Relaxed structures from a DFT study of interstitial Pd in As2Se3 (C2/m)

They can include metastable forms and reference structures, such as a clean host or a free molecule. Learned potentials proposed many of the starting structures, and made any amorphous part.

A periodic cell (As20PdSe30, charge +2), relaxed in r2SCAN+rVV10:
51
Lattice="-0.8078 0 9.4708 6.8407 -9.333 0.0162 6.8407 9.333 0.0162" pbc="T T T"
Se 5.091 -5.614 0.277
Se 5.092 -1.851 0.278
Se 11.824 -0.018 0.332
Se 4.982 1.885 0.315
Se 4.989 5.604 0.589
As 9.421 -3.73 1.223
As 2.773 -1.879 1.278
As 9.492 0.024 1.337
As 2.651 1.841 1.319
As 9.611 3.744 1.292
Se 6.99 -7.481 2.696
Se 6.933 -3.736 2.675
Se 6.985 0.021 2.69
Se 7.154 3.797 2.736
Se 7.153 7.397 2.735
Se 3.328 3.715 3.13
Pd 5.193 5.607 3.124
Se 3.592 -3.735 3.227
Se 10.153 -1.847 3.151
Se 3.415 0.089 3.277
Se 10.257 1.773 3.297
As 7.897 -5.559 4.047
As 7.882 -1.904 4.043
As 1.142 0.039 4.069
As 7.983 1.825 4.083
As 8.247 5.596 4.165
As 4.834 -5.613 5.374
As 4.835 -1.852 5.378
As 11.708 0.004 5.415
As 4.87 1.864 5.402
As 4.904 5.6 5.537
Se 9.454 -3.731 6.151
Se 2.615 -1.854 6.288
Se 9.456 3.721 6.303
Se 9.464 -0.084 6.388
Se 2.625 1.951 6.371
Se 5.797 -3.734 6.738
Se 5.824 -7.497 6.75
Se 5.822 0.03 6.758
Se 5.907 3.727 6.755
Se 5.906 7.471 6.757
As 3.406 -3.735 8.108
As 10.143 -1.773 8.188
As 3.379 -0.026 8.183
As 10.219 1.89 8.198
As 3.299 3.641 8.172
Se 7.842 -5.643 9.099
Se 7.843 -1.827 9.098
Se 1.024 -0.098 9.152
Se 7.867 1.964 9.163
Se 7.916 5.597 9.254

A periodic cell (As20PdSe30, charge +2, net moment 2 μB), relaxed in r2SCAN+rVV10:
51
Lattice="-0.8078 0 9.4708 6.8407 -9.333 0.0162 6.8407 9.333 0.0162" pbc="T T T"
Se 5.074 -5.623 0.292
Se 5.072 -1.843 0.294
Se 11.825 -0.01 0.324
Se 4.983 1.878 0.31
Se 4.968 5.601 0.425
As 9.396 -3.73 1.152
As 2.773 -1.879 1.287
As 9.483 0.047 1.282
As 2.638 1.822 1.264
As 9.614 3.747 1.3
Se 7.021 -7.45 2.737
Se 6.996 -3.733 2.714
Se 7.019 -0.015 2.734
Se 7.132 3.831 2.73
Se 7.129 7.373 2.737
Se 10.234 -1.823 3.133
Se 3.393 3.685 3.119
Pd 5.115 5.598 3.136
Se 3.588 -3.734 3.207
Se 3.398 0.054 3.243
Se 10.236 1.813 3.261
As 7.983 -5.549 4.088
As 7.982 -1.917 4.085
As 1.15 0.036 4.072
As 7.985 1.832 4.085
As 8.234 5.601 4.155
As 4.83 -5.603 5.379
As 4.832 -1.863 5.382
As 11.7 0.005 5.435
As 4.863 1.863 5.422
As 4.909 5.599 5.599
Se 9.445 -3.733 6.223
Se 2.607 -1.862 6.299
Se 9.453 -0.034 6.334
Se 2.613 1.9 6.318
Se 9.447 3.728 6.314
Se 5.815 -3.734 6.727
Se 5.802 -7.477 6.778
Se 5.803 0.01 6.783
Se 5.864 3.683 6.844
Se 5.862 7.516 6.843
As 3.391 -3.734 8.109
As 10.16 -1.8 8.174
As 3.391 -0.015 8.164
As 10.231 1.881 8.178
As 3.318 3.664 8.16
Se 7.817 -5.639 9.085
Se 7.818 -1.828 9.085
Se 1.021 -0.063 9.168
Se 7.861 1.927 9.185
Se 7.914 5.597 9.215

A periodic cell (As20PdSe30, charge +4), relaxed in r2SCAN+rVV10:
51
Lattice="-0.8078 0 9.4708 6.8407 -9.333 0.0162 6.8407 9.333 0.0162" pbc="T T T"
Pd 6.841 -3.733 0.017
Se 5.022 -5.518 0.231
Se 5.02 -1.951 0.23
Se 11.896 0.074 0.316
Se 5.056 1.795 0.302
Se 5.146 5.6 0.3
As 2.612 -1.916 1.338
As 9.551 0.103 1.349
As 2.708 1.765 1.333
As 9.738 -3.734 1.413
As 9.46 3.786 1.358
Se 7.057 -3.734 2.618
Se 7.085 -0.01 2.645
Se 7.086 -7.459 2.651
Se 7.115 3.718 2.657
Se 7.117 7.482 2.656
Se 3.412 -3.731 3.137
Se 3.426 0.032 3.148
Se 10.268 1.833 3.166
Se 10.281 -1.851 3.328
Se 3.444 3.712 3.305
As 8.024 -5.634 4.027
As 8.02 -1.835 4.027
As 1.167 0.018 4.035
As 8.005 1.846 4.046
As 8.051 5.597 4.119
As 4.819 5.601 5.382
As 4.856 -5.631 5.479
As 4.854 -1.834 5.478
As 11.711 0.021 5.47
As 4.867 1.848 5.454
Se 2.593 -1.848 6.185
Se 9.435 3.716 6.196
Se 2.608 1.833 6.342
Se 9.464 -3.737 6.37
Se 9.451 0.033 6.359
Se 5.754 3.717 6.849
Se 5.756 7.481 6.847
Se 5.791 -7.457 6.858
Se 5.82 -3.73 6.888
Se 5.787 -0.009 6.857
As 3.138 -3.732 8.092
As 10.259 -1.918 8.165
As 3.325 0.101 8.158
As 10.165 1.765 8.174
As 3.422 3.783 8.153
Se 0.976 0.07 9.189
Se 7.821 1.791 9.205
Se 7.731 5.598 9.207
Se 7.854 -5.514 9.277
Se 7.854 -1.948 9.279

A periodic cell (As20PdSe30), relaxed in r2SCAN+rVV10 with forces of up to 0.10 eV/Å left:
51
Lattice="-0.8078 0 9.4708 6.8407 -9.333 0.0162 6.8407 9.333 0.0162" pbc="T T T"
Se 5.099 -5.529 0.264
Se 4.946 -1.779 0.291
Se 11.938 0.039 0.383
Se 4.91 1.879 0.412
Se 4.998 5.54 0.372
As 2.623 -1.93 1.248
As 9.609 3.806 1.189
As 9.608 -0.017 1.262
As 2.61 1.811 1.356
As 9.378 -3.758 1.476
Se 6.948 -3.394 2.505
Se 7.083 0.219 2.679
Se 7.088 3.724 2.726
Se 6.997 7.366 2.666
Se 7.018 -7.61 2.889
Se 3.424 -3.658 3.113
Se 3.38 -0.037 3.134
Se 10.211 -1.84 3.238
Se 3.369 3.734 3.215
Se 10.368 1.857 3.313
As 7.902 -1.748 3.982
As 8.027 5.584 4.037
As 1.163 -0.192 4.067
As 8.042 1.935 4.112
As 8.169 -6.018 4.429
Pd 6.453 -4.333 4.765
As 4.71 -6.006 5.069
As 11.701 -0.186 5.433
As 4.826 1.937 5.394
As 4.964 -1.751 5.523
As 4.842 5.584 5.467
Se 2.501 1.858 6.19
Se 2.656 -1.839 6.266
Se 9.507 3.74 6.284
Se 9.444 -3.656 6.388
Se 9.485 -0.036 6.37
Se 5.851 -7.604 6.608
Se 5.783 0.215 6.822
Se 5.786 3.726 6.775
Se 5.871 7.371 6.832
Se 5.92 -3.393 7.007
As 3.488 -3.761 8.028
As 10.261 1.811 8.143
As 3.26 -0.019 8.237
As 10.247 -1.931 8.254
As 3.261 3.804 8.313
Se 0.931 0.035 9.119
Se 7.962 1.875 9.089
Se 7.869 5.539 9.13
Se 7.771 -5.529 9.239
Se 7.924 -1.783 9.212

A periodic cell (As20PdSe30, charge +1, net moment 1 μB), relaxed in r2SCAN+rVV10:
51
Lattice="-0.8078 0 9.4708 6.8407 -9.333 0.0162 6.8407 9.333 0.0162" pbc="T T T"
Se 5.09 -5.611 0.268
Se 5.091 -1.854 0.269
Se 4.994 1.876 0.336
Se 11.834 -0.009 0.352
Se 4.983 5.602 0.48
As 9.428 -3.732 1.256
As 2.778 -1.863 1.264
As 9.507 -0.011 1.327
As 2.667 1.877 1.31
As 9.616 3.731 1.276
Se 6.996 -7.482 2.692
Se 6.925 -3.735 2.652
Se 6.994 0.018 2.687
Se 7.155 3.774 2.722
Se 7.157 7.427 2.72
Pd 5.246 5.608 3.113
Se 3.581 -3.734 3.212
Se 10.147 -1.865 3.186
Se 3.314 3.73 3.169
Se 3.413 0.09 3.253
Se 10.252 1.774 3.272
As 7.871 -5.569 4.035
As 7.864 -1.897 4.032
As 1.16 0.035 4.07
As 7.999 1.828 4.084
As 8.229 5.598 4.14
As 4.809 -5.617 5.361
As 4.811 -1.849 5.365
As 11.714 0 5.434
As 4.878 1.868 5.421
As 4.944 5.601 5.549
Se 9.498 -3.733 6.227
Se 2.597 -1.858 6.294
Se 2.636 1.932 6.34
Se 9.436 3.725 6.309
Se 9.474 -0.065 6.358
Se 5.781 -3.734 6.711
Se 5.813 -7.477 6.759
Se 5.812 0.01 6.766
Se 5.89 3.702 6.829
Se 5.888 7.499 6.831
As 3.39 -3.735 8.116
As 10.161 -1.809 8.188
As 3.368 -0.005 8.18
As 10.209 1.869 8.196
As 3.319 3.674 8.173
Se 7.837 -5.625 9.106
Se 7.837 -1.845 9.107
Se 1.023 -0.064 9.163
Se 7.865 1.929 9.176
Se 7.912 5.598 9.232

A periodic cell (As20PdSe30, charge +3, net moment 1 μB), relaxed in r2SCAN+rVV10:
51
Lattice="-0.8078 0 9.4708 6.8407 -9.333 0.0162 6.8407 9.333 0.0162" pbc="T T T"
Se 5.092 -5.628 0.301
Se 5.087 -1.836 0.302
Se 11.825 -0.025 0.311
Se 4.982 1.891 0.297
Se 4.966 5.602 0.548
As 9.385 -3.728 1.162
As 2.782 -1.888 1.296
As 9.477 0.058 1.294
As 2.63 1.809 1.276
As 9.625 3.753 1.31
Se 7.019 -7.457 2.719
Se 6.968 -3.734 2.722
Se 7.013 -0.005 2.713
Se 7.149 3.837 2.729
Se 7.143 7.36 2.737
Se 10.215 -1.827 3.108
Se 3.383 3.692 3.09
Pd 5.119 5.601 3.122
Se 3.598 -3.735 3.22
Se 3.392 0.078 3.276
Se 10.231 1.788 3.296
As 7.973 -5.53 4.087
As 7.961 -1.931 4.081
As 1.126 0.047 4.074
As 7.96 1.821 4.086
As 8.247 5.598 4.172
As 4.843 -5.608 5.383
As 4.843 -1.858 5.388
As 11.706 0.009 5.414
As 4.867 1.858 5.402
As 4.865 5.599 5.552
Se 9.405 -3.732 6.141
Se 2.623 -1.864 6.311
Se 9.465 3.729 6.326
Se 9.461 -0.069 6.375
Se 2.62 1.936 6.357
Se 5.811 -3.734 6.744
Se 5.812 -7.497 6.771
Se 5.811 0.029 6.779
Se 5.882 3.728 6.754
Se 5.881 7.468 6.754
As 3.411 -3.735 8.11
As 10.14 -1.764 8.179
As 3.401 -0.03 8.175
As 10.243 1.898 8.19
As 3.295 3.629 8.166
Se 7.822 -5.656 9.083
Se 7.824 -1.811 9.082
Se 1.021 -0.094 9.169
Se 7.864 1.959 9.182
Se 7.923 5.596 9.253

A periodic cell (As20PdSe30, charge +4), relaxed in r2SCAN+rVV10 with forces of up to 0.16 eV/Å left:
51
Lattice="-0.8078 0 9.4708 6.8407 -9.333 0.0162 6.8407 9.333 0.0162" pbc="T T T"
Se 5.069 1.968 0.241
Se 4.93 5.66 0.216
Se 11.802 -0.055 0.3
Se 5.041 -5.675 0.394
Se 5.057 -1.806 0.358
As 2.693 -1.801 1.155
As 9.437 -3.702 1.301
As 9.418 -0.035 1.282
As 2.695 1.945 1.288
As 9.547 3.611 1.352
Se 7.109 -7.482 2.656
Se 6.998 -3.72 2.678
Se 7.003 0.051 2.673
Se 6.978 3.754 2.703
Se 7.026 7.53 2.717
Se 10.187 -1.832 3.105
Se 10.201 1.902 3.133
Se 3.393 3.81 3.118
Se 3.476 -0.032 3.219
Se 3.457 -3.747 3.367
As 7.975 5.624 3.913
As 7.99 -5.567 4.031
As 7.964 -1.852 4.032
As 1.189 0.053 4.084
As 7.952 1.859 4.076
As 4.667 1.648 5.163
As 4.736 -2.011 5.294
As 4.638 5.646 5.3
As 4.777 -5.551 5.364
As 11.763 0.07 5.402
Se 9.472 0.075 6.189
Se 2.535 1.822 6.225
Se 9.268 -3.707 6.279
Se 2.553 -1.806 6.4
Pd 7.733 5.654 6.369
Se 9.377 3.695 6.458
Se 5.735 -0.027 6.597
Se 5.763 3.927 6.618
Se 5.804 -3.776 6.702
Se 5.804 -7.448 6.765
Se 5.696 7.402 6.78
As 10.041 -1.874 8.113
As 3.339 3.794 8.105
As 3.431 0.085 8.177
As 10.187 1.806 8.223
As 3.521 -3.765 8.335
Se 7.891 5.623 9.009
Se 7.861 -5.658 9.117
Se 7.748 -1.804 9.095
Se 1.05 0.006 9.171
Se 7.834 1.938 9.179

A periodic cell (As20PdSe30, charge +3, net moment 1 μB), relaxed in r2SCAN+rVV10:
51
Lattice="-0.8078 0 9.4708 6.8407 -9.333 0.0162 6.8407 9.333 0.0162" pbc="T T T"
Pd 6.841 -3.732 0.02
Se 5.019 -5.522 0.227
Se 5.02 -1.95 0.227
Se 11.888 0.074 0.315
Se 5.048 1.795 0.301
Se 5.136 5.601 0.319
As 2.615 -1.923 1.329
As 2.709 1.772 1.343
As 9.461 3.789 1.346
As 9.723 -3.733 1.427
As 9.552 0.095 1.36
Se 7.091 -7.455 2.66
Se 7.08 -3.735 2.7
Se 7.091 -0.014 2.657
Se 7.096 3.722 2.677
Se 7.1 7.477 2.671
Se 3.422 -3.732 3.127
Se 3.41 0.021 3.147
Se 10.25 1.846 3.166
Se 10.299 -1.847 3.34
Se 3.459 3.71 3.319
As 1.153 0.011 4.037
As 8.035 -5.634 4.068
As 8.032 -1.835 4.068
As 7.992 1.853 4.053
As 8.068 5.599 4.121
As 4.845 -5.632 5.437
As 4.843 -1.833 5.438
As 4.803 5.602 5.382
As 11.725 0.013 5.467
As 4.881 1.854 5.451
Se 2.577 -1.845 6.172
Se 9.419 3.714 6.183
Se 2.625 1.843 6.342
Se 9.452 -3.736 6.379
Se 9.467 0.021 6.356
Se 5.783 -7.453 6.848
Se 5.793 -3.732 6.808
Se 5.783 -0.012 6.847
Se 5.771 3.721 6.833
Se 5.777 7.477 6.828
As 3.151 -3.734 8.079
As 3.325 0.094 8.148
As 10.257 -1.922 8.174
As 10.164 1.771 8.163
As 3.418 3.789 8.161
Se 0.986 0.07 9.189
Se 7.829 1.79 9.207
Se 7.739 5.599 9.186
Se 7.855 -5.516 9.282
Se 7.857 -1.944 9.281

A periodic cell (As20PdSe30, charge +2), relaxed in r2SCAN+rVV10 with forces of up to 0.15 eV/Å left:
51
Lattice="-0.8078 0 9.4708 6.8407 -9.333 0.0162 6.8407 9.333 0.0162" pbc="T T T"
Se 11.825 -0.068 0.14
Se 4.897 5.602 0.174
Se 4.868 2.033 0.32
Se 4.982 -1.624 0.494
Se 5.167 -6.012 0.605
As 9.349 -0.055 1.223
As 9.354 -3.702 1.252
As 2.519 1.905 1.339
As 2.532 -1.733 1.37
As 9.605 3.717 1.368
Se 7.03 -3.715 2.677
Se 7.143 0.075 2.656
Se 7.034 7.469 2.655
Se 6.945 -7.544 2.774
Se 7.101 3.753 2.817
Se 10.264 -1.917 3.071
Se 3.322 0.06 3.053
Se 3.331 3.689 3.091
Se 3.454 -3.635 3.156
Se 10.322 1.827 3.249
As 8.057 -1.828 3.991
As 7.991 -5.56 4.072
As 1.079 -0.05 4.059
As 8.104 1.969 4.244
As 8.099 5.54 4.163
As 4.546 -5.773 4.969
As 11.584 -0.048 5.348
As 4.868 5.61 5.34
As 5.013 -1.696 5.462
As 4.921 1.863 5.454
Se 9.271 3.761 6.043
Se 9.422 -3.744 6.081
Se 9.353 0.018 6.246
Se 2.627 1.763 6.186
Se 6.091 -3.677 6.284
Se 2.809 -1.99 6.428
Se 5.679 -7.462 6.527
Se 5.705 7.434 6.787
Se 5.894 0.111 6.903
Se 5.708 3.775 6.857
As 3.227 3.858 8.019
As 10.128 -1.861 8.105
As 3.274 0.231 8.244
As 10.163 1.774 8.182
Pd 5.362 -4.592 8.391
As 3.432 -3.265 8.39
Se 7.628 -5.556 9.037
Se 0.942 0.032 9.066
Se 8.061 5.532 9.067
Se 7.714 -1.835 9.157
Se 7.828 1.89 9.188

A periodic cell (As20PdSe30, charge +1, net moment 1 μB), relaxed in r2SCAN+rVV10:
51
Lattice="-0.8078 0 9.4708 6.8407 -9.333 0.0162 6.8407 9.333 0.0162" pbc="T T T"
Se 4.867 -5.62 0.344
Se 4.988 -1.983 0.32
Se 5.111 1.754 0.259
Se 11.7 0.049 0.415
Se 5.074 5.588 0.383
As 2.762 1.802 1.171
As 9.606 -3.792 1.332
As 2.659 -1.754 1.28
As 9.396 3.808 1.292
As 9.254 -0.043 1.483
Se 7.123 -7.455 2.687
Se 7.086 -3.974 2.672
Se 7.032 7.602 2.7
Se 6.888 -0.295 2.797
Se 6.998 3.891 2.846
Se 3.385 -3.699 3.101
Se 3.448 -0.043 3.118
Se 10.296 1.852 3.143
Se 10.163 -1.919 3.222
Se 3.569 3.714 3.212
As 1.211 0.047 4.047
As 8.107 -5.688 4.081
As 7.879 -2.075 4.057
As 8.047 5.838 4.114
As 8.306 2.411 4.271
As 4.983 2.259 5.133
As 4.803 -5.725 5.305
Pd 6.946 0.791 5.344
As 4.821 -2.07 5.435
As 11.577 -0.004 5.441
As 4.858 5.783 5.438
Se 9.292 3.745 6.103
Se 2.548 -1.906 6.228
Se 2.874 1.828 6.25
Se 9.481 -3.755 6.373
Se 9.3 -0.126 6.379
Se 5.697 -7.495 6.729
Se 5.723 -3.98 6.722
Se 5.922 3.919 6.668
Se 5.79 7.599 6.827
Se 5.87 -0.581 7.025
As 3.462 0.028 8.043
As 3.43 3.752 8.12
As 3.266 -3.715 8.261
As 10.143 -1.876 8.308
As 9.993 1.743 8.308
Se 7.964 -5.626 9.073
Se 1.02 0.067 9.107
Se 7.771 5.597 9.146
Se 7.686 1.79 9.225
Se 7.836 -2.009 9.252

A periodic cell (As20PdSe30), relaxed in r2SCAN+rVV10 with forces of up to 0.10 eV/Å left:
51
Lattice="-0.8078 0 9.4708 6.8407 -9.333 0.0162 6.8407 9.333 0.0162" pbc="T T T"
Se 5.028 -5.556 0.329
Se 11.973 0.018 0.26
Se 5.019 5.601 0.319
Se 4.961 -1.784 0.382
Se 4.957 1.841 0.379
As 9.603 0.026 1.116
As 9.505 -3.727 1.257
As 9.521 3.784 1.262
As 2.665 -1.814 1.398
As 2.668 1.863 1.405
Se 7.07 3.712 2.727
Se 6.999 -7.429 2.845
Se 7.083 -3.66 2.75
Se 7.132 0.028 2.763
Se 6.994 7.47 2.829
Se 3.408 -3.681 3.162
Se 3.402 0.022 3.212
Se 3.419 3.727 3.161
Se 10.343 -1.953 3.331
Se 10.336 2.007 3.325
As 8.04 -5.559 4.111
As 8.036 -1.83 4.143
As 8.028 1.886 4.135
As 8.016 5.601 4.09
As 1.089 0.024 4.223
As 11.183 0.029 4.763
As 4.93 -5.452 5.439
As 4.82 -1.78 5.416
As 4.809 1.827 5.407
As 4.914 5.502 5.434
Se 9.345 0.035 6.243
Se 9.492 -3.75 6.332
Se 2.563 -1.861 6.292
Pd 13.013 0.02 6.287
Se 2.55 1.9 6.277
Se 9.508 3.799 6.342
Se 5.804 -3.561 6.813
Se 5.775 0.028 6.804
Se 5.787 3.61 6.807
Se 5.962 -6.987 6.997
Se 5.95 7.033 6.999
As 10.405 -1.912 8.116
As 10.403 1.962 8.11
As 3.348 -3.679 8.174
As 3.25 0.017 8.223
As 3.337 3.722 8.174
Se 7.923 -1.806 9.136
Se 0.926 0.02 9.108
Se 7.933 1.854 9.131
Se 7.848 -5.513 9.237
Se 7.86 5.559 9.226

A periodic cell (As20PdSe30), relaxed in r2SCAN+rVV10 with forces of up to 0.14 eV/Å left:
51
Lattice="-0.8078 0 9.4708 6.8407 -9.333 0.0162 6.8407 9.333 0.0162" pbc="T T T"
Se 11.86 -0.01 0.343
Se 4.951 1.841 0.319
Se 5.024 5.533 0.287
Se 5.055 -5.588 0.356
Se 4.951 -1.891 0.354
As 9.514 -3.822 1.209
As 2.602 1.84 1.207
As 9.511 0.006 1.261
As 2.644 -1.856 1.351
As 9.635 3.751 1.378
Se 7.022 -3.728 2.736
Se 7.085 -0.028 2.735
Se 7.145 3.686 2.733
Se 6.983 -7.477 2.756
Se 7.04 7.425 2.795
Se 3.317 3.66 3.091
Se 3.479 -3.721 3.185
Se 10.285 -1.86 3.229
Se 3.388 -0.002 3.162
Se 10.349 1.829 3.23
As 7.936 -5.607 4.078
As 8.009 -1.891 4.077
As 1.172 0.003 4.077
As 8.125 1.82 4.098
As 8.087 5.561 4.127
Pd 5.335 3.966 4.572
As 4.591 6.11 5.158
As 4.827 -5.602 5.447
As 4.907 -1.939 5.507
As 11.747 0.118 5.508
As 4.928 1.661 5.538
Se 9.386 -3.683 6.319
Se 2.609 -1.915 6.286
Se 9.48 0.017 6.34
Se 2.627 1.814 6.28
Se 9.412 3.695 6.308
Se 5.8 -3.799 6.849
Se 5.836 7.585 6.803
Se 5.832 -7.387 6.865
Se 5.858 -0.241 6.976
Se 5.883 3.423 6.961
As 3.479 3.688 8.075
As 3.297 -3.735 8.208
As 10.204 -1.87 8.173
As 3.299 -0.056 8.173
As 10.207 1.857 8.227
Se 7.814 -5.601 9.142
Se 7.865 -1.851 9.113
Se 0.955 -0.07 9.105
Se 7.885 1.845 9.226
Se 7.839 5.533 9.217

A periodic cell (As20PdSe30, charge +4), relaxed in r2SCAN+rVV10 with forces of up to 0.12 eV/Å left:
51
Lattice="-0.8078 0 9.4708 6.8407 -9.333 0.0162 6.8407 9.333 0.0162" pbc="T T T"
Se 5.019 -5.693 0.098
Se 5.112 -2.063 0.217
Se 11.768 -0.039 0.164
Se 4.955 5.678 0.413
Se 5.025 1.674 0.666
As 9.384 -3.457 1.178
As 2.771 -1.981 1.34
As 9.406 0.12 1.339
As 2.706 1.77 1.404
As 9.518 3.702 1.352
Se 6.797 -7.451 2.494
Se 6.869 -3.666 2.555
Se 7.182 7.484 2.709
Se 7.024 -0.003 2.789
Se 7.221 3.791 2.837
Se 3.308 3.786 2.915
Se 10.1 -2.052 3.06
Se 10.345 1.715 3.183
Se 3.602 -3.715 3.384
Se 3.127 0.52 3.739
As 7.756 -5.588 3.796
As 7.886 -1.924 4.073
As 0.744 0.118 4.064
As 8.115 1.865 4.159
As 8.197 5.652 4.245
Pd 3.15 2.676 5.115
As 4.754 -5.541 5.227
As 4.763 -1.77 5.365
As 11.594 -0.071 5.378
As 5.584 2.022 5.511
As 5.343 5.528 5.508
Se 9.877 -4.328 6.136
Se 9.384 3.705 6.138
Se 9.318 -0.19 6.178
Se 2.58 -1.726 6.319
Se 5.668 -3.694 6.703
Se 5.513 -7.53 6.789
Se 5.834 0.125 6.908
Se 5.803 7.488 6.881
Se 1.886 1.735 6.96
Se 6.369 3.8 6.986
As 3.384 -3.715 8.066
As 10.104 -1.767 8.098
As 10.103 1.919 8.068
As 3.387 -0.025 8.346
As 3.752 3.761 8.416
Se 8.139 -5.929 8.623
Se 7.745 -1.781 9.083
Se 1.078 -0.249 9.27
Se 7.673 1.976 9.359
Se 7.832 5.624 9.403

A periodic cell (As20PdSe30, charge +4), relaxed in r2SCAN+rVV10 with forces of up to 0.15 eV/Å left:
51
Lattice="-0.8078 0 9.4708 6.8407 -9.333 0.0162 6.8407 9.333 0.0162" pbc="T T T"
Se 4.943 -1.879 0.227
Se 5.022 -5.533 0.289
Se 5.017 1.761 0.279
Se 11.904 0.045 0.429
Se 5.057 5.499 0.405
As 9.561 -3.867 1.33
As 2.608 -1.886 1.331
As 9.573 0.089 1.324
As 2.624 1.805 1.297
As 9.476 3.752 1.311
Se 7.067 -7.46 2.689
Se 7.013 -3.76 2.733
Se 7.004 -0.014 2.722
Se 7.066 3.68 2.67
Se 7.028 7.443 2.705
Se 3.388 -3.751 3.133
Se 3.39 -0.034 3.129
Se 3.415 3.768 3.134
Se 10.252 1.786 3.156
Se 10.334 -1.888 3.4
As 8.01 -1.885 3.933
As 8.012 -5.649 4.1
As 1.163 -0.025 4.051
As 7.993 1.861 4.077
As 7.995 5.576 4.058
As 4.635 -1.889 5.319
As 4.901 -5.687 5.387
As 11.661 -0.104 5.393
As 4.913 1.907 5.386
As 4.818 5.67 5.368
Se 2.645 1.901 6.187
Se 9.485 3.649 6.231
Se 2.437 -1.893 6.275
Pd 7.771 -1.882 6.38
Se 9.435 -3.8 6.456
Se 9.436 0.037 6.461
Se 5.856 7.443 6.724
Se 5.83 -7.498 6.756
Se 5.736 -3.627 6.752
Se 5.728 -0.151 6.763
Se 5.821 3.721 6.76
As 3.252 -3.726 8.142
As 3.249 -0.052 8.146
As 10.256 1.911 8.24
As 3.405 3.647 8.217
As 10.351 -1.892 8.38
Se 7.914 -1.887 8.988
Se 0.948 0.028 9.132
Se 7.797 5.522 9.142
Se 7.877 -5.588 9.213
Se 7.891 1.808 9.205

A periodic cell (As20PdSe30, charge +3, net moment 1 μB), relaxed in r2SCAN+rVV10:
51
Lattice="-0.8078 0 9.4708 6.8407 -9.333 0.0162 6.8407 9.333 0.0162" pbc="T T T"
Pd 6.84 -7.477 0.043
Se 5.017 -5.697 0.25
Se 5.048 -1.954 0.326
Se 11.859 0.067 0.267
Se 5.139 1.851 0.337
Se 5.055 5.66 0.321
As 9.549 -3.652 1.381
As 2.706 -1.977 1.366
As 9.459 0.04 1.372
As 2.885 1.849 1.427
As 9.451 3.664 1.368
Se 7.083 -7.479 2.724
Se 7.098 -3.763 2.678
Se 7.096 -0.025 2.703
Se 7.096 3.731 2.697
Se 7.087 7.469 2.686
Se 3.411 -3.725 3.169
Se 10.251 -1.898 3.194
Se 10.26 1.859 3.167
Se 3.462 -0.038 3.34
Se 3.462 3.737 3.361
As 8.034 -5.582 4.095
As 7.993 -1.892 4.076
As 1.197 -0.047 4.075
As 8.069 1.853 4.15
As 7.992 5.599 4.075
As 4.784 1.861 5.392
As 4.84 -5.58 5.46
As 4.877 -1.893 5.477
As 11.683 -0.043 5.477
As 4.878 5.603 5.474
Se 9.417 -0.03 6.209
Se 9.414 3.742 6.211
Se 9.461 -3.722 6.382
Se 2.618 -1.905 6.362
Se 2.602 1.851 6.389
Se 5.788 -7.476 6.832
Se 5.777 3.731 6.84
Se 5.779 -3.76 6.871
Se 5.767 -0.024 6.852
Se 5.783 7.471 6.872
As 9.988 1.85 8.12
As 3.325 -3.65 8.171
As 10.172 -1.977 8.186
As 3.423 0.044 8.174
As 3.427 3.675 8.181
Se 7.83 -1.958 9.234
Se 7.736 1.848 9.21
Se 7.822 5.659 9.226
Se 7.862 -5.688 9.304
Se 1.012 0.08 9.29

A periodic cell (As20PdSe30, charge +2), relaxed in r2SCAN+rVV10 with forces of up to 0.11 eV/Å left:
51
Lattice="-0.8078 0 9.4708 6.8407 -9.333 0.0162 6.8407 9.333 0.0162" pbc="T T T"
Se 5.213 1.771 0.132
Se 5.075 5.688 0.195
Se 4.965 -5.531 0.266
Se 11.851 0.046 0.257
Se 4.993 -1.902 0.668
As 9.627 -3.602 1.209
As 9.532 0.059 1.343
As 2.517 1.876 1.265
As 9.423 3.675 1.363
As 2.613 -2.057 1.491
Se 7.163 -7.317 2.463
Se 7.011 3.619 2.6
Se 7.143 -3.733 2.67
Se 7.069 -0.039 2.705
Se 6.897 7.23 2.772
Se 3.344 -3.744 3.198
Se 10.34 -1.814 3.171
Se 10.218 1.933 3.218
Se 3.528 3.815 3.277
Se 3.236 -0.216 3.711
As 8.002 -5.64 4.004
As 8.074 -1.89 4.05
As 7.94 1.828 4.057
As 7.931 5.482 4.155
As 0.88 -0.383 4.329
As 4.562 2.24 4.928
As 4.615 5.725 5.255
As 11.581 0.061 5.366
As 4.975 -5.553 5.526
As 5.569 -1.938 5.5
Se 1.606 -1.782 6.191
Pd 3.691 -0.462 6.176
Se 2.567 1.93 6.228
Se 9.296 -3.753 6.334
Se 9.285 0.06 6.291
Se 9.5 3.879 6.334
Se 5.734 3.832 6.44
Se 6.235 -0.072 6.712
Se 5.768 -7.487 6.801
Se 5.587 7.529 6.752
Se 5.923 -3.838 7.033
As 3.455 3.689 8.041
As 10.116 -1.837 8.084
As 3.275 -3.845 8.207
As 10.147 1.825 8.192
As 3.451 -0.142 8.61
Se 1.063 0.071 9.115
Se 7.97 -5.649 9.173
Se 7.813 -1.882 9.232
Se 7.815 1.858 9.194
Se 7.802 5.617 9.221
